First-principles data

Hf3NbC2Si2 in #164, ordering with P-3m1 symmetry, 17% of pairs unlike by PET-MAD-S 1.6 (machine-learned potential) -> volume 15.0 Å³/atom
Cu2ZnSnS4 in Fmm2 by r²SCAN -> volume 19.8 Å³/atom [measured: Cu2ZnSnS4 (I-4): volume = 20.02 Å³/atom (293 K, diffraction)]
Rb2LaInTe4 in P2/m by MS1 -> volume 39.7 Å³/atom
Ti2BN in Cmcm, +1.5% uniaxial strain along [010] by r²SCAN -> volume 10.2 Å³/atom
PtHgF6 in #148, [0001] axis strained uniaxially by -0.8% by r²SCAN -> volume 14.1 Å³/atom
HfGa2-type TiAl2 by EAM (force field) -> volume 16.6 Å³/atom [measured: TiAl2 (Cmmm): volume = 16.09 Å³/atom (diffraction)]
Ca2Mg2SiGe in P21/m by MACE-MPA-0 (machine-learned potential) -> volume 23.1 Å³/atom
AlHf2NbO8 in I-4m2, -2.4% biaxial strain in the (001) plane by SevenNet-l3i5 (machine-learned potential) -> volume 12.0 Å³/atom
Kr in #194, under an applied pressure of 4 GPa by CHGNet 0.3.0+D3(BJ) (machine-learned potential) -> volume 28.3 Å³/atom
MgCd2Te3 in #21, ordering with C222 symmetry, 27% of pairs unlike by PET-MAD-S 1.6 (machine-learned potential) -> volume 30.9 Å³/atom
wurtzite ZnTe in #186 by r²SCAN -> volume 28.6 Å³/atom [measured: volume = 27.59 Å³/atom (diffraction)]
Co2Al5 in #166, FM state by PBEsol -> volume 13.7 Å³/atom [measured: Co2Al5 (P63/mmc): volume = 13.67 Å³/atom (diffraction)]
Li5HF4 in #166 by r²SCAN -> volume 7.9 Å³/atom
ZnBi2S4 in #164 by HSE06+D3 -> volume 26.6 Å³/atom
Ga6As3Sb2Bi in #12 by r²SCAN -> volume 21.7 Å³/atom
VCo3 in #194 by PBEsol -> volume 10.4 Å³/atom [measured: VCo3 (P6/mmm): volume = 11.21 Å³/atom (diffraction)]
seifertite (SiO2) in Pbcn by optB86b-vdW+U -> volume 7.8 Å³/atom [measured: SiO2 (P3121): volume = 12.56 Å³/atom (diffraction)]
Cu2GeSe3 in #9, [100] axis strained uniaxially by -0.5% by PET-OMat-S (machine-learned potential) -> volume 22.2 Å³/atom [measured: unstrained Cu2GeSe3 (Cc): volume = 21.48 Å³/atom (293 K, diffraction)]
Ag4Co3IrTe8 in #166 by PBEsol -> volume 24.7 Å³/atom
Au4Ni in #139 by EAM (force field) -> volume 15.8 Å³/atom
USn3 in P4/mmm, +1.5% biaxial strain in the (110) plane by PBEsol -> volume 24.1 Å³/atom [measured: unstrained USn3 (Pm-3m): volume = 24.38 Å³/atom (diffraction)]
LuScRh2Te2 in #115 by MS2 -> volume 20.9 Å³/atom
Hf4TaN4 in #87 by PET-MAD-S 1.6 (machine-learned potential) -> volume 12.5 Å³/atom
Ba2Mg4PbSn3 in #115 by PBEsol -> volume 28.8 Å³/atom